Simulation summary

| compound | symmetry | case | functional | remark | result | measured |
|---|---|---|---|---|---|---|
| pyrochlore La2Hf2O7 | Fd-3m | - | HSE06 | - | average volume per atom 14.2 Å³/atom | - |
| half-Heusler ErPdBi | - | - | vdW-DF-cx | - | isotropic shear modulus 42.0 GPa; isotropic Young's modulus 109 GPa; isotropic Poisson ratio ν 0.302; stiffness matrix element C11 145 GPa; stiffness matrix element C12 65.5 GPa; stiffness matrix element C13 65.5 GPa | Young's modulus = 110 GPa (half-Heusler, polycrystal, spark plasma sintered, PEM) |
| K2Zn(CN)4 | Fd-3m | - | PBEsol | - | a-axis length 12.466 Å | a = 12.57 Å (H1_1 (spinel type), diffraction) |
| monoclinic GdCOB | Cm | - | rVV10 | - | calculated minimum direct energy gap 3.21 eV | - |
| cubic AuGa2 | Fm-3m | - | revPBE+D3 | - | average volume per atom 18.7 Å³/atom | volume = 18.57 Å³/atom (diffraction) |
| fcc Ir | Fm-3m | - | LAK | - | average volume per atom 14.6 Å³/atom | volume = 14.15 Å³/atom (diffraction) |
| C15 ScAl2 | Fd-3m | - | PBE0 | - | a-axis length 7.556 Å | a = 7.58 Å (powder XRD) |
| hexagonal yttrium disilicide | P6/mmm | - | r2SCAN | - | E_form -0.55 eV atom⁻¹ | - |
| rock salt europium telluride | - | - | HSEsol | - | maximum phonon frequency at Γ with the non-analytical term correction 143 cm-1; longitudinal optical phonon frequency at the Γ point 143 cm-1 | EuTe (phase not stated): zone-centre LO phonon = 145 cm⁻¹ (1.8 K, resonant Raman scattering) |
| omeiite (OsAs2) | Pnnm | - | revPBE | - | E_form -0.15 eV atom⁻¹ | - |
| monoclinic K2Sn2S5 | C2/c | - | r2SCAN0 | - | calculated E_gap 3.40 eV | band gap = 2.36 eV (monoclinic) |
| orthorhombic iridium diselenide | Pnma | - | revTPSS | - | E_form -0.27 eV atom⁻¹ | - |
| YAG (YAG) | - | - | rVV10 | - | stiffness matrix element C33 307 GPa; stiffness matrix element C44 105 GPa; stiffness matrix element C66 105 GPa | C44 = 115 GPa (cubic) |
| h-lutetium manganite | P63cm | - | vdW-DF3-opt2 | - | isotropic shear modulus 75.2 GPa; isotropic Young's modulus 196 GPa; isotropic Poisson ratio ν 0.306; stiffness matrix element C11 228 GPa; stiffness matrix element C12 118 GPa; stiffness matrix element C13 128 GPa | - |
| 1T-zirconium diselenide | - | - | OFR2 | - | calculated minimum direct energy gap 1.27 eV | smallest direct gap = 1.61 eV |
| AlTi4N3 | P63/mmc | - | RPBE | - | stiffness matrix element C33 350 GPa; stiffness matrix element C44 149 GPa; stiffness matrix element C66 146 GPa | - |
| Mg3Sb2 | P-3m1 | on the r2SCAN+rVV10 structure | B3LYP | - | calculated E_gap 1.05 eV | band gap = 0.82 eV (0 K) |
| orthorhombic BaV2O5(SeO3) | Pnma | - | r2SCAN | - | average volume per atom 14.2 Å³/atom | volume = 14.02 Å³/atom (296 K, diffraction) |
| cubic Y2O3 | Ia-3 | - | MS2 | - | calculated E_gap 4.36 eV | band gap = 5.5 eV (bixbyite) |
| zinc-blende BP | F-43m | - | r2SCAN+D3 | - | zone-center TO phonon frequency 829 cm-1 | zone-centre TO phonon = 24.6 THz |
| CuFeSe2 | P-42m | - | LDA | - | average volume per atom 18.6 Å³/atom | CuFeSe2 (P-42c): volume = 21.12 Å³/atom (diffraction) |
| cubic perovskite potassium manganese fluoride | Pm-3m | - | BEEF-vdW | in its own antiferromagnetic order | magnetic moment 0.00 μB per atom | - |
| C15 GdPt2 | - | - | r2SCAN | - | cohesive energy E_coh 6.27 eV atom⁻¹ | - |
| Dy3Ga5O12 garnet | - | - | HSE06 | - | average volume per atom 11.6 Å³/atom | volume = 11.65 Å³/atom (300 K, diffraction) |
| α-SrSiO3 | C2/c | - | revPBE+D3 | - | E_form -3.00 eV atom⁻¹ | formation enthalpy = -1633.9 kJ/mol (298 K) |
| hexagonal Bi2Ge3O9 | P63/m | - | HSE06+D3 | - | average volume per atom 14.7 Å³/atom | volume = 14.86 Å³/atom (diffraction) |
| hexagonal YAlO3 | P63/mmc | - | rev-vdW-DF2 | - | average volume per atom 11.9 Å³/atom | volume = 12.34 Å³/atom (diffraction) |
| cubic silicon pyrophosphate | Pa-3 | - | rev-vdW-DF2 | - | a-axis length 7.686 Å | a = 7.46 Å (cubic high-temperature form, X-ray powder diffraction) |
| L12 ZrRh3 | Pm-3m | - | PBE0 | - | stiffness matrix element C33 377 GPa; stiffness matrix element C44 166 GPa; stiffness matrix element C66 166 GPa | - |
| millerite (nickel(II) sulfide) | - | - | r2SCAN | - | E_form -0.46 eV atom⁻¹ | formation enthalpy = -82 kJ/mol, or -0.425 eV/atom (millerite, 298.15 K) |
| L21 Co2FeSi | - | - | rev-vdW-DF2 | - | average volume per atom 10.9 Å³/atom | - |
| hexagonal tungsten carbide | P-6m2 | - | r2SCAN-L | - | average volume per atom 10.5 Å³/atom | volume = 10.32 Å³/atom (diffraction) |